Formula & Space group & Theory & Result & experiment \\
\hline
zircon-type ZrSiO$_{4}$ & - & DFT (r2SCAN) & average linear CTE at 200 K 2.0 ppm/K; average linear CTE at 300 K 2.9 ppm/K; average linear CTE at 400 K 3.4 ppm/K; average linear CTE at 500 K 3.8 ppm/K; average linear CTE at 700 K 4.2 ppm/K; average linear CTE at 1000 K 4.5 ppm/K & linear thermal expansion coefficient = 4.2 10⁻⁶/K (zircon, 273 to 1273 K, mean linear coefficient) \\
barium tin oxide (Ba$_{4}$Sn$_{3}$O$_{10}$) & I4/mmm & DFT (r2SCAN) & average linear CTE at 1000 K 11.0 ppm/K; average linear CTE at 1300 K 11.1 ppm/K & - \\
yttrium tantalum oxide (YTa$_{7}$O$_{19}$) & P-6c2 & DFT (r2SCAN) & average linear CTE at 100 K 3.2 ppm/K; average linear CTE at 200 K 4.8 ppm/K; average linear CTE at 300 K 5.8 ppm/K; average linear CTE at 400 K 6.4 ppm/K; average linear CTE at 500 K 6.8 ppm/K; average linear CTE at 700 K 7.1 ppm/K & - \\
bixbyite Y$_{2}$O$_{3}$ & - & DFT (r2SCAN) & average linear CTE at 1000 K 8.1 ppm/K; average linear CTE at 1300 K 8.1 ppm/K & - \\
rock-salt PbTe & Fm-3m & r²SCAN+rVV10 & average linear CTE at 100 K 18.5 ppm/K; average linear CTE at 200 K 19.7 ppm/K; average linear CTE at 300 K 20.0 ppm/K; average linear CTE at 400 K 20.0 ppm/K; average linear CTE at 500 K 20.0 ppm/K; average linear CTE at 700 K 20.0 ppm/K & linear thermal expansion coefficient = 19.8 10⁻⁶/K (300 K) \\
CrB-type YSi & - & DFT (r2SCAN) & average linear CTE at 1000 K 10.5 ppm/K; average linear CTE at 1300 K 10.6 ppm/K & - \\
δ′-Ti$_{2}$N & - & DFT (r2SCAN) & average linear CTE at 100 K 1.6 ppm/K; average linear CTE at 200 K 3.8 ppm/K; average linear CTE at 300 K 5.1 ppm/K; average linear CTE at 400 K 5.7 ppm/K; average linear CTE at 500 K 6.1 ppm/K; average linear CTE at 700 K 6.5 ppm/K & - \\
BaTe$_{2}$O$_{6}$ & Cmcm & DFT (r2SCAN) & average linear CTE at 100 K 9.4 ppm/K; average linear CTE at 200 K 12.1 ppm/K; average linear CTE at 300 K 13.5 ppm/K; average linear CTE at 400 K 14.2 ppm/K; average linear CTE at 500 K 14.6 ppm/K; average linear CTE at 700 K 15.0 ppm/K & - \\
cadmium zinc selenide (Cd$_{2}$ZnSe$_{3}$) & Imm2 & r²SCAN+rVV10 & average linear CTE at 100 K 1.7 ppm/K; average linear CTE at 200 K 4.3 ppm/K; average linear CTE at 300 K 4.9 ppm/K; average linear CTE at 400 K 5.2 ppm/K; average linear CTE at 500 K 5.3 ppm/K; average linear CTE at 700 K 5.4 ppm/K & - \\
barium niobium oxide (Ba$_{2}$Nb$_{5}$O$_{9}$) & P4/mmm & DFT (r2SCAN) & average linear CTE at 100 K 3.5 ppm/K; average linear CTE at 200 K 5.9 ppm/K; average linear CTE at 300 K 7.2 ppm/K; average linear CTE at 400 K 7.8 ppm/K; average linear CTE at 500 K 8.1 ppm/K; average linear CTE at 700 K 8.4 ppm/K & - \\
scandium cobalt germanide (Sc$_{4}$Co$_{7}$Ge$_{6}$) & Im-3m & DFT (r2SCAN) & average linear CTE at 1000 K 12.7 ppm/K; average linear CTE at 1300 K 12.9 ppm/K & - \\
calcium manganese oxide (Ca$_{2}$Mn$_{3}$O$_{8}$) & C2/m & r²SCAN+U & average linear CTE at 100 K 1.7 ppm/K; average linear CTE at 200 K 4.8 ppm/K; average linear CTE at 300 K 6.6 ppm/K; average linear CTE at 400 K 7.6 ppm/K; average linear CTE at 500 K 8.1 ppm/K; average linear CTE at 700 K 8.6 ppm/K & - \\
intermetallic Co$_{2}$Al$_{5}$ & P6$_{3}$/mmc & DFT (r2SCAN) & average linear CTE at 100 K 4.1 ppm/K; average linear CTE at 200 K 8.1 ppm/K; average linear CTE at 300 K 9.5 ppm/K; average linear CTE at 400 K 10.1 ppm/K; average linear CTE at 500 K 10.4 ppm/K; average linear CTE at 700 K 10.7 ppm/K & - \\
Ca$_{3}$Al$_{3}$SbSi$_{2}$O$_{14}$ & P321 & DFT (r2SCAN) & average linear CTE at 1000 K 9.4 ppm/K; average linear CTE at 1300 K 9.6 ppm/K & - \\
Ta2AlC MAX phase & P63/mmc & DFT (r2SCAN) & average linear CTE at 1000 K 7.4 ppm/K; average linear CTE at 1300 K 7.6 ppm/K & - \\
hafnium titanium nitride (HfTi$_{7}$N$_{8}$) & Fm-3m & DFT (r2SCAN) & average linear CTE at 1000 K 10.0 ppm/K; average linear CTE at 1300 K 10.2 ppm/K & - \\